Computed values

G₀W₀@r²SCAN predicts that Bi$_{3}$AsTe$_{6}$ in #160 has a calculated difference between the direct and fundamental G0W0 band gaps without excitonic effects of 0.00 eV. r2SCAN meta-GGA predicts that a (211)-oriented surface of tetragonal dimanganese boride has an E$_{vac}$ − E$_{F}$ of 4.65 eV. r2SCAN meta-GGA gives a (02$\bar{2}$1)-oriented surface of Gd$_{2}$Fe$_{17}$C$_{3}$ in #166 a surface energy σ of 2.26 J m-2. r²SCAN+rVV10 predicts that LiLa3Se4 in Cmmm has a smallest principal plasma frequency ħω_p of 3.10 eV, a ratio of the second-largest to the largest principal plasma energy of 1, an integrated solar absorptance A$_{sol}$ of an optically flat surface of 64 %, a visible light transmittance of a film 10 nm thick of 77 %, a localized surface plasmon resonance quality factor −ε$_{1}$/ε$_{2}$ at 633 nm of 0.00 and a reflectivity at 633 nm of 12 %. TASK gives gallium germanium telluride in #166 a calculated bandgap energy of 0.95 eV. r2SCAN meta-GGA predicts that Zr$_{3}$Ru$_{4}$In in #229 has a density of 9.72 g cm⁻³, a decomposition energy (negative if stable) of -44 meV per atom, a cohesive energy (E$_{coh}$) of 6.20 eV atom⁻¹ and a DOS(E$_{F}$) of 0.30 per eV per atom. HSE06 hybrid DFT predicts that CaAu$_{2}$S$_{2}$ in #141 has a calculated bandgap energy of 2.19 eV. a Pourbaix diagram (r²SCAN+rVV10, with tabulated energies of ions and oxides) gives MgMo3S4 in P-1 (pH: 7) a ΔG$_{pbx}$ (pH 7, 1.23 V) of 5.83 eV atom⁻¹, a fraction of non-O, non-H atoms dissolved or released as gas at pH 7 and 1.23 V of 100 % and a volume of oxygen-bearing solid decomposition products relative to the original volume at 1.23 V and pH 7 of 0.0. Boltzmann equation in r²SCAN, with Au's mass set to 63.5 predicts that Au$_{2}$InGaO$_{4}$ in #164 (temperature: 300, mass of: Au, mass: 63.5) has a share of κ$_{lat}$ due to interband phonon tunnelling at room temperature (r2SCAN, Boltzmann equation, mass substitution on one element) of 1.70 %, a 4-phonon to total scattering rate ratio τ$_{4ph}$⁻¹/τ$_{tot}$⁻¹ for heat-carrying modes with one element's mass rescaled (phonon BTE, r2SCAN, 300 K) of 9.8 %, a mean free path above which phonons carry half of the heat at room temperature (Boltzmann transport equation, r²SCAN, altered mass for one element) of 69.2 nm, a lattice thermal conductivity along the a axis at room temperature from the Boltzmann transport equation in r2SCAN with the atomic mass of one element changed of 10.29 W m⁻¹ K⁻¹, a b-axis lattice thermal conductivity at room temperature (BTE, r2SCAN) with the atomic mass of one element changed of 10.29 W m⁻¹ K⁻¹ and a r²SCAN Boltzmann transport lattice thermal conductivity κ$_{lat}$ along c at room temperature with an artificial mass for one element of 20.90 W m⁻¹ K⁻¹. PBEsol+U+V predicts that MnAlSbO$_{5}$ in #55 (element: Mn) has an average linear-response Hubbard U of 7.55 eV, an average intersite interaction V with the ligands from linear-response theory of 1.15 eV and a PBEsol+U+V d-orbital weight at the VBM of 6 %. r2SCAN meta-GGA predicts that a (111)-oriented surface of La$_{4}$Rh$_{3}$Au in #25 has a surface energy σ of 0.83 J m-2. r2SCAN meta-GGA gives MgIrZn2 in Cmcm an enthalpy of formation of -0.24 eV atom⁻¹. a fit to the RPA's screening (on r²SCAN's bands) gives In$_{2}$GeTe in #122 an inverse screening length μ of 1.11 Å⁻¹. Boltzmann equation in the hybrid HSE06 gives defect chalcopyrite zinc gallium telluride (temperature: 300) a HSE06-BTE ⟨κ$_{l}$⟩ at room temperature of 5.26 W m⁻¹ K⁻¹, a phonon thermal conductivity κ$_{ph}$ in the direction where it is lowest, from the Boltzmann equation with HSE06 at room temperature of 4.89 W m⁻¹ K⁻¹, a lattice thermal conductivity anisotropy ratio κ$_{max}$/κ$_{min}$ at room temperature (BTE, HSE06) of 1.23 and a HSE06 mean relative line width of the phonon modes at room temperature from the Peierls-Boltzmann equation of 0.83 %. r2SCAN meta-GGA predicts that Sc$_{2}$RhGa in #123 has an enthalpy of formation of -0.85 eV atom⁻¹. r2SCAN meta-GGA gives HfNb$_{3}$C$_{4}$ in #12 a bulk modulus B$_{0}$ of 295 GPa. r2SCAN meta-GGA gives a (121)-oriented surface of orthorhombic SrNbO$_{3}$ an E$_{vac}$ − E$_{F}$ of 2.64 eV. r²SCANh predicts that magnesium gallate in #14 has a calculated bandgap energy of 4.13 eV. r²SCAN+rVV10 predicts that Ba$_{2}$InO$_{4}$ in #139 has a V/N of 16.7 A^3/atom. When ZnSiAs2 (I-42d) is measured, the thermal conductivity is 14 W/(m K) (300 K). Boltzmann equation in r²SCAN+rVV10 gives chalcopyrite ZnSiAs2 in I-42d a κ$_{L}$,max/κ$_{L}$,min at room temperature (r2SCAN, BTE) of 1.12, a lattice contribution to the thermal conductivity along the least conducting axis at room temperature, calculated by solving the BTE with the r²SCAN functional of 21.09 W m⁻¹ K⁻¹, a mean relative phonon linewidth at room temperature (dispersion-corrected r2SCAN) of 0.4 % and an average κ$_{L}$ at room temperature (BTE, r2SCAN) of 22.75 W m⁻¹ K⁻¹. G₀W₀@r²SCAN predicts that Sc2InS in R-3m has a G0W0 electron lifetime at 2 eV of 4.9 fs, a G0W0 electron inelastic mean free path at 2 eV of 1.3 nm, a G0W0 electron inelastic mean free path at 5 eV of 0.6 nm, an inelastic lifetime τ of 2 eV holes in the G0W0 approximation of 3.8 fs and a hole IMFP at 2 eV (G0W0) of 1.7 nm. HSE06 hybrid DFT gives AgCuZnSiSe$_{4}$ in #82 a calculated bandgap energy of 1.43 eV. r2SCAN meta-GGA gives Zr$_{2}$Ta$_{2}$C$_{3}$ in #12 an enthalpy of formation of -0.84 eV atom⁻¹. r2SCAN meta-GGA predicts that Nb$_{2}$AsO$_{6}$F in #74 has a V/N of 13.8 A^3/atom.